Calculated properties

Task: estimate the PBEsol result for ordered Al₀.₅In₀.₅Sb [P3m1].
Answer: V/N 29.0 Å³/atom

Q: What does CHGNet 0.3.0 (machine-learned potential) give for Ti₂SnSrO₆ [P4/mmm] (at 2 GPa)?
A: The V/N is 12.1 Å³/atom.

Task: estimate the rev-vdW-DF2 result for MoWV₂Te₈ [Pmm2] (-1.5% biaxial strain in the (010) plane).
Answer: V/N 24.4 Å³/atom

Q: What does GFN1-xTB (tight binding) give for ordered In₀.₄Ga₀.₆N [R3m]?
A: The V/N is 14.5 Å³/atom.

Task: estimate the r2SCAN result for rock-salt SiC [Fm3̄m].
Answer: V/N 8.2 Å³/atom
In experiments on SiC (R3m), the volume is 10.35 Å³/atom (diffraction).

Task: estimate the EAM (force field) result for CoNi2Cu [P2/m] (-2.4% uniaxial strain along [010]).
Answer: V/N 11.1 Å³/atom

Task: estimate the PBE result for Fe₁₀Mn₁₂VB₆ [F4̄3m].
Answer: V/N 9.9 Å³/atom

Q: What does PBE+D3(BJ) give for InNaSe₂ [R3̄m]?
A: The V/N is 23.6 Å³/atom.
In experiments on it, the volume is 23.79 Å³/atom (diffraction).

Task: estimate the PET-OMat-S (machine-learned potential) result for ZnCdO2 [P4/mmm].
Answer: V/N 12.2 Å³/atom

Task: estimate the PBE result for IrO2 [P42/mnm] (+1% biaxial strain in the (110) plane).
Answer: V/N 11.0 Å³/atom
As measured, unstrained IrO2 (P42/mnm) has a volume of 10.68 Å³/atom (diffraction).

Task: estimate the PBEsol result for ordered Sn₀.₁₂₅Si₀.₈₇₅ [P4̄3m].
Answer: V/N 21.6 Å³/atom

Task: estimate the PBE+D3(BJ) result for cuprite (Cu₂O) (-1.5% uniaxial strain along [001]).
Answer: V/N 12.9 Å³/atom
Experiment gives unstrained Cu2O (Pn-3m) a volume of 12.97 Å³/atom (diffraction).

Task: estimate the WC result for Sn₂GePb [Pm].
Answer: V/N 33.8 Å³/atom

Q: What does PET-OMAD-S+D3(BJ) (machine-learned potential) give for TaLuO₄ [P4̄m2] (at 10 GPa)?
A: The V/N is 10.2 Å³/atom.
In the lab, TaLuO4 (P2/c) at ambient pressure shows a volume of 11.92 Å³/atom (diffraction).

Task: estimate the PBE+D3(BJ) result for Al₂NP [R3m].
Answer: V/N 14.8 Å³/atom

Task: estimate the PET-OMAD-S (machine-learned potential) result for GeSi5 [C2/m] (-1% uniaxial strain along [001]).
Answer: V/N 20.3 Å³/atom